Formula & Space group & Case & Functional & Remark & Result & experiment \\
\hline
ScTi$_{6}$W intermetallic & P-6m2 & - & DFT-PBEsol & - & density 6.294 g/cm³; mean distance to the nearest neighbour 2.842 Å; lattice constant a 5.799 Å; lattice constant c 4.675 Å; mean distance from the W site to its 12 nearest neighbours 2.878 Å & - \\
Hf$_{4}$TiCN$_{4}$ & R3m & - & DFT-PBE & - & volume 11.5 Å³ per atom & - \\
ordered CdS$_{0.5}$Se$_{0.5}$ & Pmn2$_{1}$ & - & DFT-PBE & - & theoretical smallest direct gap 0.802 eV & - \\
aluminum antimonide (AlSb) & Pmmn & +1.6% (100) biaxial strain, out-of-plane dimension fixed & DFT-PBEsol & without LO-TO splitting & highest zone-center phonon 202 cm⁻¹ & unstrained AlSb (F-43m): highest zone-centre phonon 319 cm⁻¹ (infrared reststrahlen reflectivity) \\